First-principles data

Q: What does PBE+D3(BJ) give for Nb2WVS8 in P3m1?
A: The volume is 17.9 Å³/atom.

Task: estimate the PBE result for Li2Pd2PtSN8 in C2/m.
Answer: volume 10.9 Å³/atom

Q: What does PBE give for Zn3Mg2O5 in R-3m (at a pressure of 6 GPa)?
A: The volume is 9.6 Å³/atom.

Q: What does PBE give for NiCo3Si8 in Cmmm (-1.6% biaxial strain in the (010) plane)?
A: The volume is 12.7 Å³/atom.

Task: estimate the PBEsol result for Hf3SiO8 in Amm2.
Answer: volume 10.5 Å³/atom

Task: estimate the PET-MAD-S 1.6 (machine-learned potential) result for In4PAs3 in Pmm2.
Answer: volume 27.7 Å³/atom

Task: estimate the PET-OMat-S (machine-learned potential) result for PbSnSi14 in P-42m.
Answer: volume 22.3 Å³/atom

Q: What does r2SCAN give for cubic germanium telluride in Fm-3m?
A: The volume is 26.4 Å³/atom.
Experimentally, it has a volume of 27.16 Å³/atom (diffraction).

Q: What does PBEsol give for MgZn2O3 in C2/m (C2/m order with 44% unlike pairs)?
A: The volume is 9.6 Å³/atom.

Q: What does PBEsol give for TaN in P63mc?
A: The volume is 12.8 Å³/atom.
Experiment gives TaN (P6/mmm) a volume of 11.31 Å³/atom (diffraction).

Task: estimate the SCAN result for rock-salt SnSe in Fm-3m.
Answer: volume 27.0 Å³/atom
In the lab, SnSe (Fm-3m) shows a volume of 27.27 Å³/atom (diffraction).

Q: What does EAM (force field) give for Ag (silver) in Fm-3m?
A: The volume is 17.1 Å³/atom.
Experiment gives Ag (Fm-3m) a volume of 17.05 Å³/atom (293 K, diffraction).

Task: estimate the r2SCAN result for Sn2GeSi in P-4m2 (-1% uniaxial strain along [110]).
Answer: volume 27.8 Å³/atom

Task: estimate the PET-OMat-S (machine-learned potential) result for Sn2Zn3Pt3 in Pmm2 ([100] axis strained uniaxially by -0.8%).
Answer: volume 17.8 Å³/atom

Q: What does optB86b-vdW give for TaNbAsP in Imm2 (-1.2% biaxial strain in the (010) plane)?
A: The volume is 16.5 Å³/atom.

Task: estimate the PBEsol result for Pd6ZrGe3Si3 in P-6m2.
Answer: volume 15.5 Å³/atom

Task: estimate the r2SCAN result for Al2Ga2SbPAs2 in Aem2 (-4.5% (010) biaxial strain).
Answer: volume 22.2 Å³/atom

Task: estimate the PBEsol result for CoNiSe2 in P-3m1 (+1% biaxial strain in the (0001) plane).
Answer: volume 14.5 Å³/atom

Task: estimate the PBE result for Cd4Te3Se in P-43m.
Answer: volume 34.6 Å³/atom

Q: What does LDA give for Hg2SeTe in P3m1?
A: The volume is 31.0 Å³/atom.

Q: What does SevenNet-l3i5 (machine-learned potential) give for Ni3MnO4 in P2/m (+2% (001) biaxial strain)?
A: The volume is 10.1 Å³/atom.

Q: What does r2SCAN+rVV10 give for MgGe2PbO5 in P3m1 (at a pressure of 0.5 GPa) (remark: doubtful: it relaxed to a cell whose proportions differ from the given one's by over 8%)?
A: The volume is 14.7 Å³/atom.

Task: estimate the r2SCAN result for NbBiLi2O6 in R-3.
Answer: volume 11.2 Å³/atom

Q: What does BLYP give for bcc rubidium (remark: doubtful: the pseudopotential, basis or grid may have caused an error)?
A: The volume is 77.7 Å³/atom.
Experimentally, it has a volume of 88.23 Å³/atom (77 K, diffraction).

Task: estimate the WC result for AgMgNa4 in I422.
Answer: volume 28.9 Å³/atom

Task: estimate the PBE result for LaScAl2O6 in R32.
Answer: volume 10.5 Å³/atom

Task: estimate the PBE+D3(BJ)-ATM result for SiC (silicon carbide) in I-4m2.
Answer: volume 10.5 Å³/atom
When SiC (R3m) is measured, the volume is 10.36 Å³/atom (diffraction).

Task: estimate the PBE result for chalcopyrite CuGaTe2 in I-42d.
Answer: volume 28.2 Å³/atom

Q: What does PET-OMat-S (machine-learned potential) give for hcp vanadium?
A: The volume is 13.9 Å³/atom.
Experiment gives V (Im-3m) a volume of 13.83 Å³/atom (298 K, diffraction).

Q: What does PET-OMat-S (machine-learned potential) give for t-hafnium oxide ([001] axis strained uniaxially by +1%)?
A: The volume is 11.3 Å³/atom.
In experiments on unstrained HfO2 (P21/c), the volume is 11.53 Å³/atom (diffraction).

Q: What does RPBE give for TiHfN2 in P4/mmm?
A: The volume is 11.0 Å³/atom.

Task: estimate the SevenNet-l3i5 (machine-learned potential) result for SnCdAu10 in C2 (-0.75% (001) biaxial strain).
Answer: volume 18.8 Å³/atom